DFT results

DFT-PBE gives cubic Ru3MnC in Pm-3m, no. 221 a calculated density of 9.56 g/cm^3, a decomposition energy ΔEd (compound minus competing phases) of 207 meV/atom, a cohesion energy of 6.22 eV per atom and a DOS(EF) of 0.68 per eV per atom.
r2SCAN+U+rVV10 predicts that monoclinic CrMn2I6 in P21/c, no. 14 (remark: the magnetic order is undecided) has a largest atomic magnetic moment of 4.61 μ_B, a saturation magnetic polarisation Js of 0.00 T and an energy advantage of parallel spin alignment over the best alternative arrangement of -8 meV per magnetic atom.
DFT-r2SCAN gives NiAs-type CoSb a calculated density of 8.97 g/cm^3 and a DOS(EF) of 0.489 per eV per atom. Measurements on it find a density of 8.72 g/cm³ (hexagonal).
optB86b-vdW predicts that tetragonal ZnAgTi2 in P4/mmm, no. 123 has a calculated density of 7.05 g/cm^3, a decomposition energy ΔEd (compound minus competing phases) of 83 meV/atom and a DOS(EF) of 1.13 per eV per atom.
DFT-PBE gives ST12 Si a mean atomic volume of 18.4 Å^3/atom. When Si (Fd-3m) is measured, the volume is 20.02 Å³/atom (298 K, diffraction).
DFT-r2SCAN gives tetragonal Be3SiB2 in I-42d, no. 122 a G-modulus of 195.3 GPa and an E of 419 GPa.
DFT-r2SCAN gives tetragonal ZnFe2Ti in I4/mmm, no. 139 a formation energy of -0.05 eV per atom.
r2SCAN+rVV10 predicts that orthorhombic MoO3H in Ama2, no. 40 has a mean atomic volume of 10.9 Å^3/atom.
r2SCAN+U linear response gives SrV2(P2)(PO4)2 in C2/m (transition: Néel) a mean-field Néel temperature T_N from linear-response theory of 536 K, a Curie-Weiss temperature from linear response of -574 K, a magnon bandwidth from linear-response theory of 43 meV and a spin-wave velocity vsw from linear-response theory of 19.8 km/s.
DFT-r2SCAN gives CuScS2 in P3m1 a high-frequency dielectric constant ε∞ (r2SCAN) of 9.32.
DFT-HSE06 predicts that Rb2Lu3AuO6 in R-3m has a calculated minimum direct energy gap of 3.60 eV and a calculated density of 8.46 g/cm^3.
r2SCAN+rVV10 gives orthorhombic MgBiO2Br in Amm2, no. 38 a net spin moment of 0.00 Bohr magnetons per atom.
evGW0 from PBE gives CaC2 in C2/m a minimum direct band gap (evGW0) of 5.45 eV.
r2SCAN+rVV10 gives cubic AuCo2Nb in Fm-3m, no. 225 a largest atomic magnetic moment of 1.76 μ_B, a saturation magnetic polarisation Js of 0.00 T, a magnitude of the spin polarization at the Fermi level of 0.0 % and an energy advantage of parallel spin alignment over the best alternative arrangement of -151 meV per magnetic atom.
r2SCANh predicts that rhombohedral NbSc2LiO6 in R3, no. 146 has a mean atomic volume of 11.3 Å^3/atom.
DFT-r2SCAN predicts that monoclinic CuCs3F5 in C2/c, no. 15 (remark: the magnetic order is undecided) has a net spin moment of 0.11 Bohr magnetons per atom.
DFT-PBE gives orthorhombic ScSmO3 in Pnma, no. 62 a formation energy of -3.48 eV per atom.
DFT-r2SCAN gives trigonal CuY2Te3Cl in P3m1, no. 156 a calculated density of 5.20 g/cm^3, a decomposition energy ΔEd (compound minus competing phases) of 88 meV/atom and a cohesion energy of 4.33 eV per atom.
DFT-PBE gives U4Pt2C3 in P4/mmm a formation energy of -0.30 eV per atom.
r2SCAN+rVV10 gives cubic BiCsF6 in Fm-3m, no. 225 a mean atomic volume of 30.2 Å^3/atom. Measurements on BiCsF6 (R-3) find a volume of 18.78 Å³/atom (diffraction).
DFT-r2SCAN gives TlNbO3 in I41md a mean atomic volume of 15.2 Å^3/atom.
DFT-r2SCAN gives triclinic TcZnCu2O6 in P-1, no. 2 a net spin moment of 0.00 Bohr magnetons per atom.
DFT-HSE06 gives monoclinic NiK2Br6 in C2/m, no. 12 a calculated band gap of 2.70 eV.
DFT-PBE predicts that rhombohedral Ac3YTe6 in R-3c, no. 167 (compare: mixture) has a volume per atom (PBE) of 36.16 Å^3/atom and a ΔEf (PBE) of -1.531 eV per atom.